{"formula": "cubic ReO3", "sg": "Pm-3m", "case": "+1% uniaxial strain along [001]", "xc": "LDA", "volume [Å³ per atom]": 12.8, "measured": "unstrained ReO3 (Pm-3m): volume = 13.02 Å³/atom (diffraction)"}
{"formula": "rhombohedral Ga7N2P5", "sg": "R3m", "case": "ε_biax = +1% in the (0001) plane", "xc": "PET-OMat-S (machine-learned potential)", "volume [Å³ per atom]": 18.5}
{"formula": "monoclinic AlGa4InN6", "sg": "Cm", "case": "uniaxially strained by +1% along [100]", "xc": "GFN1-xTB (tight binding)", "volume [Å³ per atom]": 13.5}
{"formula": "orthorhombic PbPdS2", "sg": "Imma", "case": "under an applied pressure of 4 GPa", "xc": "PET-MAD-S 1.6 (machine-learned potential)", "volume [Å³ per atom]": 20.5}
{"formula": "monoclinic Al3AsPSb", "sg": "Cm", "xc": "PBE+D3(BJ)", "volume [Å³ per atom]": 23.8}
{"formula": "tetragonal Ge2Pt3SiTi3", "sg": "I-4m2", "xc": "PBE", "volume [Å³ per atom]": 17.6}
{"formula": "CdZnS2", "sg": "P3m1", "xc": "Stillinger-Weber (force field)", "volume [Å³ per atom]": 22.2}
{"formula": "rock salt cesium chloride", "sg": "Fm-3m", "case": "uniaxially strained by -1% along [111]", "xc": "CHGNet 0.3.0 (machine-learned potential)", "volume [Å³ per atom]": 44.9, "measured": "unstrained CsCl (Fm-3m): volume = 43.24 Å³/atom (diffraction)"}